DFT results

TaNb2AsBi2 in Imm2, #44 | DFT-r2SCAN | formation energy per atom 0.1 eV atom⁻¹
LiCo2Ge (lithium cobalt germanide) in Fm-3m, #225 | PET-OMAD-S (machine-learned potential) | isotropic aggregate V_P 6.171 km/s | transverse wave speed c_T in a polycrystalline solid 3.565 km/s | Debye temperature (elastic) 537.8 K
Hf3CO2 in Immm, #71, +2% biaxial strain in (001), no Poisson relaxation | DFT-r2SCAN | DOS within ~0.2 eV of E_F 0.293 states/eV per atom | strain energy per atom 16.10 meV/atom | mean in-plane stress (negative in compression) 10.09 GPa
K2MgGeSe4 in I-42m, #121 | DFT-PBEsol | arithmetic mean of the Voigt and Reuss shear moduli 13.56 GPa | polycrystalline Young's modulus (Hill) 34.25 GPa | C11 42.46 GPa | C12 12.26 GPa | C13 9.89 GPa
RuPdP (ruthenium palladium phosphide) in F-43m, #216 | DFT (LDA) | DOS within ~0.2 eV of E_F 0.382 states/eV per atom | avg. Fermi velocity v_F 7.320 10⁵ m/s
Ta3Nb3Pt2 in Pmm2 | MACE-MPA-0 (machine-learned potential) | mean atomic volume 17 Å^3/atom
RbMgSbI6 in P312, #149 | PET-OMAD-S (machine-learned potential) | mean atomic volume 45 Å^3/atom
lutetium orthoniobate in F-43m, #216 | WC | arithmetic mean of the Voigt and Reuss shear moduli 9.96 GPa | polycrystalline Young's modulus (Hill) 28.57 GPa | C11 81.71 GPa | C12 67.61 GPa | C44 12.56 GPa
intermetallic LaTi2PdIr in I4mm, #107 | MACE-MPA-0 (machine-learned potential) | arithmetic mean of the Voigt and Reuss shear moduli 16.22 GPa | polycrystalline Young's modulus (Hill) 46.25 GPa | C11 131.5 GPa | C12 86.92 GPa | C13 94.08 GPa | C33 119.5 GPa
RbAuS2 (rubidium gold sulfide) in Pmmm, #47 | PBE0 | calculated VBM–CBM gap 2.1 eV
CsNaHgSe2 (cesium sodium mercury selenide) in I-4m2, #119 | PET-OMat-S (machine-learned potential) | bulk modulus B_0 17 GPa
zinc-blende CdTe in F-43m, -0.8% uniaxial strain along [110] | MS2 | mean atomic volume 34 Å^3/atom [experiment: unstrained CdTe (F-43m): volume 34.01 Å³/atom (diffraction)]
LaPdTe (lanthanum palladium telluride) in P-6m2, #187 | DFT-r2SCAN | ab-plane ρ × λ 25.15 10⁻¹⁶ Ω m² | ρ_0λ along c 9.804 10⁻¹⁶ Ω m²
TlHSe in Pm, #6, in the CsHSe lattice | AK13 | calculated VBM–CBM gap 2.5 eV
silver aluminium diselenide in P-4m2, #115, biaxially strained by +2.4% in the (001) plane | DFT-r2SCAN | a-axis length 4.033 Å | unit-cell parameter c 6.145 Å | crystallographic density D_x 4.865 g/cm3 | nearest-neighbor distance averaged over all atoms 2.484 Å | min. Al–1NN distance 2.429 Å | longest Al–X distance (X = first-shell neighbor) 2.429 Å [experiment: unstrained AgAlSe2 (chalcopyrite, I-42d): density 5.07 g/cm³ (X-ray)]
CaMnAgGe2 in F222 | r²SCAN+rVV10 | DOS within ~0.4 eV of E_F 0.287 states/eV per atom | spin polarization near the Fermi level 5.29 % | largest local magnetic moment (spin contribution) 4.008 μ_B